{"formula": "TiZrP2O", "sg": "C2/m", "xc": "HISS+SOC", "calculated band gap [eV]": 0.00}
{"formula": "AlRh", "sg": "R-3m", "xc": "HSE12", "calculated band gap [eV]": 0.00}
{"formula": "MgSrSe4", "sg": "I222", "xc": "r2SCAN+D3(BJ)-ATM", "CBM effective mass [m_e]": 0.38}
{"formula": "Al2YS3", "sg": "P-3m1", "xc": "PBEsol+SOC", "N(E) within ~0.2 eV of E_F [states/eV per atom]": 0.363}
{"formula": "LaScCu2O4", "sg": "P-3m1", "case": "on the lattice of YScCu2O4", "xc": "HISS+SOC", "calculated band gap [eV]": 3.95}
{"formula": "post-perovskite MgGeO3", "sg": "Cmcm", "case": "biaxially strained by -1% in the (100) plane", "xc": "r2SCAN", "remark": "without LO-TO splitting", "highest phonon wavenumber at q = 0 (without LO–TO splitting) [cm⁻¹]": 779, "experiment": "unstrained MgGeO3 (R-3): highest zone-centre phonon 719 cm⁻¹ (powder, 293 K, Raman spectroscopy)"}
{"formula": "BiMgRb", "sg": "P4/nmm", "xc": "r2SCAN", "formation energy from the elements [eV/atom]": -0.62}
{"formula": "AgAuMgBa", "sg": "R3m", "xc": "MACE-MPA-0 (machine-learned potential)", "shear modulus (VRH average) [GPa]": 16.93, "VRH Young's modulus [GPa]": 43.00, "second-order elastic constant C11 [GPa]": 64.92, "second-order elastic constant C12 [GPa]": 26.42, "second-order elastic constant C13 [GPa]": 15.15, "second-order elastic constant C33 [GPa]": 45.08}
{"formula": "POBr", "sg": "P4/nmm", "xc": "r2SCAN+D3(BJ)", "mass density [g/cm3]": 4.363, "avg. NN distance r_NN [angstrom]": 2.301, "lattice parameter along the a axis [angstrom]": 3.436, "c lattice constant [angstrom]": 8.181, "P-site bond length averaged over the 4 nearest neighbours [angstrom]": 2.009}
{"formula": "GaAlZnSe2STe", "sg": "P1", "xc": "HSE06", "B_0 [GPa]": 41}
{"formula": "cubic ZrBaO3", "xc": "PBEsol", "static dielectric constant ε_0": 74.9, "experiment": "static permittivity 43 (cubic perovskite)"}
{"formula": "rock-salt ScN", "sg": "Fm-3m", "xc": "optB88-vdW", "V/N [Å3/atom]": 11.4, "experiment": "volume 11.46 Å³/atom (diffraction)"}
{"formula": "CdMn2NAs", "sg": "Cmcm", "xc": "SevenNet-l3i5 (machine-learned potential)", "remark": "doubtful: it relaxed to a cell whose proportions differ from the given one's by over 8%", "lowest optical phonon frequency at Γ (imaginary shown as negative) [cm⁻¹]": 29.06}
{"formula": "ZnHgCdSe3", "sg": "Cm", "xc": "PET-OMat-S (machine-learned potential)", "remark": "without LO-TO splitting", "highest phonon wavenumber at q = 0 (without LO–TO splitting) [cm⁻¹]": 196}
{"formula": "ZnN6", "sg": "P2_1/c", "case": "biaxially strained by +1% in the (001) plane", "xc": "rVV10", "calculated lowest direct bandgap [eV]": 3.633}
{"formula": "MgRb4P2", "sg": "R-3m", "xc": "SevenNet-0 (machine-learned potential)", "shear modulus (VRH average) [GPa]": 5.17, "VRH Young's modulus [GPa]": 13.71, "second-order elastic constant C11 [GPa]": 20.79, "second-order elastic constant C12 [GPa]": 9.01, "second-order elastic constant C13 [GPa]": 8.10, "second-order elastic constant C33 [GPa]": 25.84}
{"formula": "Zn3STe2", "sg": "Imm2", "xc": "PET-OMAD-S (machine-learned potential)", "formation energy from the elements [eV/atom]": -0.51}
{"formula": "HfCuSi2", "sg": "P4/nmm", "case": "-1.2% biaxial strain in the (001) plane", "xc": "HSE06", "remark": "without LO-TO splitting", "highest phonon wavenumber at q = 0 (without LO–TO splitting) [cm⁻¹]": 363}
{"formula": "InBa2O3F", "sg": "P4/nmm", "case": "biaxially strained by -1% in the (001) plane", "xc": "PET-OMAD-S (machine-learned potential)", "ΔE vs. the undeformed cell [meV per atom]": 1.646, "mean in-plane normal stress in the tension-positive convention [GPa]": -1.562}
{"formula": "GaCoFeTi", "sg": "F-43m", "xc": "vdW-DF2", "N(E) within ~0.2 eV of E_F [states/eV per atom]": 0.239, "average v_F [10⁵ m/s]": 2.000}
{"formula": "AuSc3", "sg": "Pm-3n", "xc": "r2SCAN+SOC", "V/N [Å3/atom]": 20.7}
{"formula": "GaPt2Mn", "sg": "Fm-3m", "xc": "WC", "total magnetic moment per atom [μB/atom]": 1.02}
{"formula": "Fe2Pb2OS2F2", "sg": "I4/mmm", "case": "biaxially strained by -2% in the (001) plane", "xc": "PBEsol", "remark": "without LO-TO splitting", "highest phonon wavenumber at q = 0 (without LO–TO splitting) [cm⁻¹]": 601}
{"formula": "CuSn2ZrN", "sg": "P4/mmm", "xc": "r2SCAN", "lowest optical phonon frequency at Γ (imaginary shown as negative) [cm⁻¹]": -249.2}
{"formula": "Nb2AlB6", "sg": "P6/mmm", "xc": "LDA", "formation energy from the elements [eV/atom]": -0.53}
{"formula": "BeNaP", "sg": "P-6m2", "xc": "AM05", "remark": "doubtful", "hole effective mass m_h* harmonically averaged over directions [m_e]": 0.603}
{"formula": "Ag8Re", "sg": "I4/mmm", "case": "lattice fixed to that of RePt8", "xc": "AM05", "N(E) within ~0.2 eV of E_F [states/eV per atom]": 0.612, "spin polarization P close to the Fermi level [%]": -10.18, "max. atomic spin moment m_s [μ_B]": 1.108}
{"formula": "TiSb2", "sg": "P4/nmm", "xc": "PBEsol", "N(E) within ~0.2 eV of E_F [states/eV per atom]": 0.528, "polarization-averaged intraband plasma energy [eV]": 3.303, "Drude ħω_p (ab-plane component) [eV]": 3.868, "Drude plasma frequency for light polarized along c [eV]": 1.675, "product of resistivity and electron mean free path, averaged over directions [10⁻¹⁶ Ω m²]": 20.08, "basal-plane ρλ [10⁻¹⁶ Ω m²]": 14.99}
{"formula": "B1 BaO", "case": "biaxially strained by -0.5% in the (110) plane", "xc": "HSE06", "mass density [g/cm3]": 6.052, "avg. NN distance r_NN [angstrom]": 2.751, "minimum distance from O to its nearest neighbors [angstrom]": 2.751, "longest O bond length in the first coordination shell [angstrom]": 2.766, "strain perpendicular to the (110) plane [%]": 0.580, "experiment": "unstrained BaO (rock salt, Fm-3m): density 5.992 g/cm³ (298 K, X-ray density)"}
{"formula": "PtRu2Ta", "sg": "C2/m", "xc": "HSE03", "N(E) within ~0.4 eV of E_F [states/eV per atom]": 0.521}
{"formula": "CuKO", "sg": "I4/mmm", "xc": "PBEsol", "V/N [Å3/atom]": 19.3, "experiment": "volume 19.82 Å³/atom (diffraction)"}
{"formula": "PdK2F3Cl", "sg": "Amm2", "xc": "HSE06", "formation energy from the elements [eV/atom]": -2.12}